{"formula": "monoclinic CsSbO2", "sg": "C2/c", "xc": "LAK", "calculated smallest direct gap [eV]": 2.842}
{"formula": "LiSbO2", "sg": "P4mm", "xc": "DFT-LDA", "calculated smallest direct gap [eV]": 1.744}
{"formula": "orthorhombic InSnO3Br", "sg": "Pmmm", "case": "Sb at the Sn position, sublattice concentration 1/4", "xc": "DFT (PBE)", "remark": "doubtful: it includes the strain energy of another functional's geometry", "substitution energy [eV]": 0.6}
{"formula": "(10-10)-oriented NiAs-type TiS surface", "case": "thickness t = 11.0 Å", "xc": "DFT-LDA", "density of states within about 0.2 eV of the Fermi level [states/eV per atom]": 0.819}
{"formula": "K2RhF6", "case": "(10-10)-oriented film, slab thickness of about 10 Å", "xc": "DFT (PBEsol)", "density of states within about 0.2 eV of the Fermi level [states/eV per atom]": 0.816, "spin polarisation near the Fermi level [%]": -98.00, "largest spin moment on one atom [μB]": 0.524}
{"formula": "trigonal Cd3ZnS4", "sg": "P3m1", "case": "Ga at the Zn position, -2.4% biaxial strain in the (0001) plane (indexed on the ordered cell), 1 in 4", "xc": "DFT (PBE)", "calculated gap between filled and empty levels [eV]": 0.000}
{"formula": "LaNiBN", "sg": "P4/nmm", "case": "(001) surface, 22.1 Å film", "xc": "DFT-LDA", "work function [eV]": 2.5}
{"formula": "monoclinic HfZrSe2Te2", "sg": "Cm", "case": "isolated sheet, 1L", "xc": "DFT-LDA", "density of states within about 0.2 eV of the Fermi level [states/eV per atom]": 0.222}
{"formula": "(100)-oriented tetragonal In3Ga2P5 surface", "sg": "I-4m2", "case": "thickness t = 6.1 Å", "xc": "PBE+D3", "ionization potential [eV]": 5.2}
{"formula": "cubic Ta3NbC4", "sg": "Pm-3m", "xc": "LAK", "formation energy [eV/atom]": -0.7}
{"formula": "B1 BaSe", "case": "neutral H at an interstitial site, supercell size: 32 atoms", "xc": "DFT (PBEsol)", "net spin moment of the cell [μB]": 1, "largest spin moment on one atom [μB]": 0.371}
{"formula": "β-Nb3Br8", "case": "isolated sheet, 1L", "xc": "DFT-LDA", "work function [eV]": 4.6}
{"formula": "Ga4P2SbAs", "sg": "I-4", "xc": "GFN1-xTB (tight binding)", "bulk modulus [GPa]": 63}
{"formula": "(0001)-oriented C40 TaSi2 surface", "case": "thickness t = 8.8 Å", "measured": "TaSi2 (P6222): work function = 4.71 eV (298 K)", "xc": "DFT (PBE)", "work function [eV]": 4.2}
{"formula": "(100)-oriented orthorhombic SiGeO4 surface", "sg": "Cmmm", "case": "thickness t = 12.3 Å", "xc": "PBE0@PBE", "ionization potential [eV]": 9.9}
{"formula": "monoclinic Ti4MoN5", "sg": "C2/m", "xc": "PET-MAD-S 1.6 (machine-learned potential)", "remark": "without LO-TO splitting", "highest zone-center phonon [cm-1]": 598}
{"formula": "(11-20)-oriented trigonal InGaAlP3 surface", "sg": "P3m1", "case": "thickness t = 7.9 Å", "xc": "DFT (PBEsol)", "ionization potential [eV]": 5.5}
{"formula": "rhombohedral Sr2BN2Br", "sg": "R-3m", "case": "neutral N-site vacancy, supercell size: 24 atoms", "xc": "DFT (PBEsol)", "net spin moment of the cell [μB]": 0.925, "largest spin moment on one atom [μB]": 0.072}
{"formula": "orthorhombic HfSnO4", "sg": "Cmmm", "case": "neutral O-site vacancy (next to 1 Hf and 2 Sn), 24-atom supercell, elemental reference states", "xc": "DFT (PBEsol)", "formation energy [eV]": 4.3}
{"formula": "Mo4Ag", "sg": "Fmmm", "case": "(010) surface, 4.4 Å film", "xc": "DFT (PBE)", "work function [eV]": 4.4}
{"formula": "W3MoS8", "sg": "P-6m2", "measured": "Mo0.25W0.75S2 (alloy, P63/mmc): band gap = 2.27 eV (1 layer, 300 K, scanning tunnelling spectroscopy)", "xc": "r2SCAN+rVV10", "calculated widest gap near the Fermi level [eV]": 0.911, "calculated gap between filled and empty levels [eV]": 0.911}
{"formula": "scheelite-type NaReO4", "xc": "DFT (r2SCAN)", "calculated band gap [eV]": 3.9}
{"formula": "monoclinic BiSbS3", "sg": "C2/m", "case": "isolated sheet, 1L", "xc": "PBEsol+D3", "ionization potential [eV]": 5.9}
{"formula": "LaFe4P12", "sg": "Im-3", "case": "Se substituting for P, 1 in 24", "xc": "DFT (PBE)", "substitution energy [eV]": 0.1}
{"formula": "(0001)-oriented trigonal SnO2 surface", "sg": "P3_221", "case": "thickness t = 6.3 Å", "measured": "SnO2 (P42/mnm): electron affinity = 4.8 eV", "xc": "DFT (PBEsol)", "electron affinity [eV]": 6.4}
{"formula": "(001)-oriented cubic LuN surface", "sg": "Fm-3m", "case": "thickness t = 7.0 Å", "xc": "DFT (PBEsol)", "surface energy [J/m2]": 1.3}
{"formula": "(010)-oriented monoclinic In4AlP3Sb2 surface", "sg": "Cm", "case": "thickness t = 6.4 Å", "xc": "DFT (PBEsol)", "electron affinity [eV]": 4.6}
{"formula": "GaGeTe", "case": "neutral Ga-site vacancy in a sheet, supercell size: 24 atoms", "xc": "DFT (PBEsol)", "remark": "doubtful", "net spin moment of the cell [μB]": 0.333, "largest spin moment on one atom [μB]": 0.062}
{"formula": "NiSi2", "case": "(111)-oriented film, slab thickness of about 9 Å", "xc": "DFT (PBEsol)", "lattice constant a [Å]": 3.818, "mean distance to the nearest neighbour [Å]": 2.311, "height between the outermost atoms [Å]": 7.553}
{"formula": "monoclinic Hf3SnS5Se2Te", "sg": "Cm", "xc": "PET-MAD-S 1.6 (machine-learned potential)", "formation energy [eV/atom]": -1.3}
{"formula": "Ti2NbN3", "sg": "C2/m", "case": "(100) surface, 19.4 Å film", "xc": "DFT (PBEsol)", "density of states within about 0.2 eV of the Fermi level [states/eV per atom]": 0.432}
{"formula": "Sb4Se3Te3", "case": "P at the Te position (site 3 of 3) in a sheet, sublattice concentration 1/6", "xc": "DFT-LDA", "calculated widest gap near the Fermi level [eV]": 0.533, "calculated gap between filled and empty levels [eV]": 0.000}